Calculated properties

formula & symmetry & system & method & remark & result & lab value \\
\hline
SrTiF$_{5}$ & C2/c & at 1.5 GPa & DFT-r2SCAN & - & longest distance from Sr to its first shell of neighbours 2.542 Å; change in volume -2.223 % & - \\
kotulskite (PdTe) & P63/mmc & -0.5% biaxial strain in the (0001) plane & DFT-HSE06 & - & computed band gap 0.00 eV & unstrained PdTe (P63/mmc): band gap 0 eV (a metal, no gap) \\
rock-salt TaC & Fm-3m & -1.5% biaxial strain in the (110) plane, other dimensions held & SCAN & - & computed band gap 0.00 eV & - \\
Cu$_{4}$ZrTe$_{4}$ & I$\bar{4}$2m & - & DFT-PBEsol & - & bulk modulus 62 GPa & - \\
CaIn$_{2}$PbBr$_{6}$ & R3 & +3% uniaxial strain along [0001], other dimensions held & sX-LDA & - & computed smallest direct gap 3.506 eV & - \\
AlB$_{6}$N$_{4}$P$_{3}$ & R3m & +1.5% biaxial strain in the (0001) plane & GFN1-xTB (tight binding) & - & energy relative to the unstrained cell 5.836 meV/atom; mean in-plane stress, positive in tension 6.590 GPa & - \\
TaZnNi & P6$_{3}$/mmc & - & LAK & - & density of states within about 0.2 eV of the Fermi level 0.522 states/eV per atom & - \\
V$_{3}$CrRu$_{4}$ & Im$\bar{3}$m & - & AM05 & - & computed band gap 0.00 eV & - \\
ordered Mg$_{0.2}$Cd$_{0.2}$Zn$_{0.6}$O & Imm2 & - & DFT-PBEsol & doubtful & mean electronic relative permittivity 5.397; mean lattice thermal conductivity at 300 K 15.77 W/(m K); mean lattice thermal conductivity at 300 K with a single isotope of each element 16.77 W/(m K); long-wavelength refractive index (mean over directions) 2.323 & - \\
LaCu$_{3}$ & R$\bar{3}$m & on the lattice of SrCu3 & DFT-r2SCAN & - & density of states within about 0.2 eV of the Fermi level 0.681 states/eV per atom; mean Fermi velocity 4.312 10⁵ m/s; Drude plasma energy (mean over directions) 4.626 eV; Drude plasma energy (in the basal plane) 5.053 eV; Drude plasma energy (along c) 3.625 eV; resistivity times mean free path, ρλ (mean over directions) 11.62 10⁻¹⁶ Ω m² & - \\
BaSn$_{3}$Te$_{4}$ & Pm$\bar{3}$m & - & DFT-r2SCAN & doubtful: the cell and its end members may not have kept one structure & energy of mixing from SnTe and BaTe in the Fm-3m structure 84.92 meV/atom & - \\
Pb$_{3}$Cl$_{3}$I$_{2}$Br & R3 & - & rVV10 & - & computed band gap 2.32 eV & - \\
MgY$_{2}$Te$_{4}$ & R$\bar{3}$m & - & DFT (LDA) & - & shear modulus (Hill average) 21.93 GPa; Young's modulus (Hill average) 54.95 GPa; elastic constant C11 77.70 GPa; elastic constant C12 21.60 GPa; elastic constant C13 19.56 GPa & - \\
ordered Rb$_{0.5}$K$_{0.5}$O & C2/c & +0.75% uniaxial strain along [001] & DFT (LDA) & - & computed smallest direct gap 2.010 eV & - \\
strontium bromide (SrBr$_{2}$) & Pnma & - & TM & - & energy of formation -2.38 eV per atom & SrBr2 (P4/n): formation enthalpy -171.7 kcal/mol (298 K) \\
AlB5N6 & P3m1 & at 10 GPa & DFT-r2SCAN & - & volume 6.5 Å³ per atom & - \\
Ti$_{2}$GaN & R$\bar{3}$m & at 10 GPa & DFT-r2SCAN & - & volume 12.3 Å³ per atom & - \\
NiSnSeS2 & C2/m & - & rVV10 & - & computed band gap 0.36 eV & - \\
InSn$_{2}$Sb & R3m & - & DFT-r2SCAN & - & density 6.785 g/cm³; mean distance to the nearest neighbour 3.070 Å; lattice constant a 4.137 Å; lattice constant c 23.48 Å; mean distance from the In site to its 6 nearest neighbours 3.109 Å & - \\
MgIn$_{3}$ & I4/mmm & - & AM05 & - & lowest optical phonon at the zone centre (negative if imaginary) 72.86 cm⁻¹ & - \\
ordered CaSi$_{0.5}$Ge$_{0.5}$O$_{3}$ & Fm$\bar{3}$m & - & rigid-ion Morse (force field) & - & volume 10.1 Å³ per atom & - \\
Sr$_{4}$Pd$_{3}$PtAs$_{4}$ & C2 & - & DFT-r2SCAN & - & density of states within about 0.4 eV of the Fermi level 0.413 states/eV per atom; highest zone-centre vibration of the computed cell 214.9 cm⁻¹; energy of mixing from SrPtAs and SrPdAs in the I41md structure -1.836 meV/atom & - \\
HfZr$_{2}$Pt$_{3}$In$_{3}$ & Amm2 & - & PET-OMAD-S (machine-learned potential) & - & volume 19.0 Å³ per atom & - \\
Zn2Ge2P3Sb & C2 & -2.4% uniaxial strain along [010] & PET-MAD-S 1.6 (machine-learned potential) & - & volume 21.6 Å³ per atom & - \\
Ga$_{2}$S$_{2}$Te & I4$_{1}$md & +3% uniaxial strain along [100], other dimensions held & GLLB-SC & - & computed band gap 3.42 eV & - \\
AgTlS & Pnma & - & DFT-PBEsol & without LO-TO splitting & top optical phonon 277 cm⁻¹ & - \\
Zn3SiGe2P6 & C2 & - & DFT-PBEsol & - & energy of formation -0.22 eV per atom & - \\
Zn3HgW2O8 & P1 & - & DFT-HSE06 & - & computed band gap 1.97 eV & - \\
δ′-dititanium nitride & - & - & MS2 & - & density of states within about 0.2 eV of the Fermi level 0.426 states/eV per atom & - \\
LuAl2Si2 & P-3m1 & +1.6% biaxial strain in the (0001) plane, other dimensions held & DFT-r2SCAN & without LO-TO splitting & top optical phonon 363 cm⁻¹ & - \\
ordered Na$_{0.5}$Li$_{0.5}$CoO$_{2}$ & R$\bar{3}$m & 1 + 1 superlattice & DFT-PBEsol & - & elastic constant C33 225.2 GPa; elastic constant C44 65.60 GPa; Poisson's ratio (Hill average) 0.256; longitudinal speed of sound in a polycrystal 7.323 km/s; transverse speed of sound in a polycrystal 4.194 km/s; elastic Debye temperature 677.7 K & - \\
BaAg$_{2}$Al$_{3}$ & P6/mmm & - & DFT-r2SCAN & - & resistivity at 300 K 16.5 μΩ cm & - \\